In2GaP2Sb (I-4m2) by DFT-PBEsol → average volume per atom 26.2 Å3/atom
ordered Sc4PTe0.5Se0.5S2 (C2/m) by DFT-PBEsol → average volume per atom 18.7 Å3/atom
Mg3BeGe4P8 (C2) by DFT-PBEsol → average volume per atom 20.8 Å3/atom
IrPtNi3Al5 (P4mm) by SevenNet-0 (machine-learned potential) → average volume per atom 13.0 Å3/atom
ordered BaCaSnAs1.5P0.5 (Cm) by MACE-MPA-0 (machine-learned potential) → average volume per atom 30.4 Å3/atom
Lu3NbO7 (Cmcm) by SevenNet-0 (machine-learned potential) → average volume per atom 12.6 Å3/atom
RbCuTe3 (C2/c) by DFT-r2SCAN → average volume per atom 33.0 Å3/atom
Ti6C5O (C2/m) by DFT-r2SCAN → average volume per atom 10.1 Å3/atom
PtSe2 (Pa-3) by MACE-MPA-0 (machine-learned potential) → average volume per atom 20.0 Å3/atom [lab value: PtSe2 (P-3m1): volume = 20.18 Å³/atom (diffraction)]
CeSi (Pnma) by MACE-MPA-0 (machine-learned potential) → average volume per atom 23.0 Å3/atom [lab value: volume = 24.42 Å³/atom (diffraction)]
ZrSSe (Pmn2_1) by HSE06+D3 → average volume per atom 25.0 Å3/atom
Ba4IrS6 (R-3c) by DFT-r2SCAN → average volume per atom 27.2 Å3/atom
MnRe5Cd2Ge4 (Cmmm) by DFT-HSE06 (remark: not the ground state) → average volume per atom 17.9 Å3/atom
RbAgBr3 (I4/m) by DFT-r2SCAN → average volume per atom 31.4 Å3/atom
NaZr2AsTe2 (R-3m) by DFT-PBEsol → average volume per atom 24.5 Å3/atom
La3As2S (Immm) by DFT-r2SCAN → average volume per atom 28.4 Å3/atom
BiBO3 (P2_1/c) by DFT-r2SCAN → average volume per atom 13.1 Å3/atom [lab value: volume = 13.07 Å³/atom (diffraction)]
VCoNi2Si5 (Imm2) by DFT-PBEsol → average volume per atom 12.9 Å3/atom
Zr4CoPt (I422) by DFT-PBEsol → average volume per atom 18.7 Å3/atom
orthorhombic perovskite ScCrO3 by rigid-ion Morse (force field) (remark: not the ground state) → average volume per atom 10.4 Å3/atom
SrCaRuGa (Pm) by PET-OMAD-S (machine-learned potential) → average volume per atom 30.2 Å3/atom
LaPd6Sb (P4/mmm) by DFT-r2SCAN → average volume per atom 17.4 Å3/atom
LaLuB4C4 (P4/m) by DFT-r2SCAN → average volume per atom 10.7 Å3/atom
zinc-blende CdSe (F-43m) by DFT-r2SCAN → average volume per atom 29.0 Å3/atom [lab value: CdSe (P63mc): volume = 28.05 Å³/atom (diffraction)]